{"formula": "CuAlSiTe4", "sg": "I-4", "case": "(001) in-plane biaxial strain of -3%", "xc": "PET-OMAD-S (machine-learned potential)", "ΔE vs. the undeformed cell [meV atom⁻¹]": 6.618, "average in-plane stress (tensile positive) [GPa]": -1.286}
{"formula": "BaCuAs", "sg": "I41md", "xc": "GGA-PBEsol", "formation energy [eV per atom]": -0.74}
{"formula": "Rb2TeCl4Br2", "sg": "I4/mmm", "case": "uniaxial strain ∥ [110]: +1.6%", "xc": "GLLB-SC", "hole conductivity effective mass (directional harmonic mean) [m_0]": 1.541}
{"formula": "Zr2TiCo2Si3", "sg": "Cmc21", "case": "(001) in-plane biaxial strain of -1%", "xc": "GGA-PBEsol", "density of states within about 0.4 eV of the Fermi energy [states/eV per atom]": 0.776, "ΔE vs. the undeformed cell [meV atom⁻¹]": 3.410, "average in-plane stress (tensile positive) [GPa]": -3.701}
{"formula": "Pd2CuSn", "sg": "P4/mmm", "case": "pressure: 6 GPa", "xc": "rev-vdW-DF2", "lowest optical-branch frequency at the BZ center (negative for an imaginary mode) [cm⁻¹]": 105.6}
{"formula": "K2BaSnI6", "sg": "R3", "case": "pressure: 1 GPa", "xc": "r2SCAN meta-GGA", "electron band mass [m_0]": 0.97}
{"formula": "Pt6CuSb", "sg": "P4/mmm", "case": "P4/mmm order with 33% unlike pairs", "xc": "rev-vdW-DF2", "remark": "doubtful: it includes the strain energy of another functional's geometry", "energy relative to the ordered Fm-3m structure [meV atom⁻¹]": -26.20}
{"formula": "C4H12CuN2O4", "sg": "P21/c", "case": "at 0.5 GPa", "xc": "r2SCAN meta-GGA", "electron band mass [m_0]": 4.72}
{"formula": "hcp Co", "sg": "P63/mmc", "case": "magnetic ordering: 90° spiral", "xc": "GGA-PBEsol", "largest local spin magnetic moment μ_spin [μ_B]": 1.288, "measured": "Co (P63/mmc): ordered moment 1.72 μB (for Co, 0 K, neutron diffraction)"}
{"formula": "Cu2ZnSnS4", "sg": "Ama2", "xc": "r2SCAN meta-GGA", "formation energy [eV per atom]": -0.58, "measured": "Cu2ZnSnS4 (I-4): formation enthalpy -467.6 kJ/mol"}
{"formula": "Mn5In", "sg": "Cmmm", "case": "uniaxial strain ∥ [010]: +2%", "xc": "GGA-PBEsol", "density of states within about 0.2 eV of the Fermi energy [states/eV per atom]": 0.982, "spin polarization ratio near the Fermi energy [%]": 2.43, "largest local spin magnetic moment μ_spin [μ_B]": 3.120, "ΔE vs. the undeformed cell [meV atom⁻¹]": 1.950, "σ_uniaxial (tensile > 0) [GPa]": 2.719}
{"formula": "Sc4GaC2Bi", "sg": "P-6m2", "xc": "r2SCAN+rVV10", "density of states within about 0.2 eV of the Fermi energy [states/eV per atom]": 0.271}
{"formula": "ordered Cd0.375Hg0.125Zn0.5Se", "sg": "R3m", "case": "pressure: 1.5 GPa", "xc": "r2SCAN meta-GGA", "electron band mass [m_0]": 0.09}
{"formula": "SrZn2YTe4", "sg": "P2/m", "xc": "GGA-PBEsol", "bulk modulus [GPa]": 43}
{"formula": "Y4Ag3Cd", "sg": "P4/mmm", "xc": "r2SCAN meta-GGA", "mass per unit volume [g cm⁻³]": 6.743, "avg. NN distance r_NN [Å]": 3.146, "a-axis length [Å]": 3.641, "c [Å]": 14.71, "mean distance between the cadmium site and the 8 closest atoms [Å]": 3.227}
{"formula": "GeO2", "sg": "P21/c", "xc": "GGA-PBEsol", "electron band mass [m_0]": 0.41}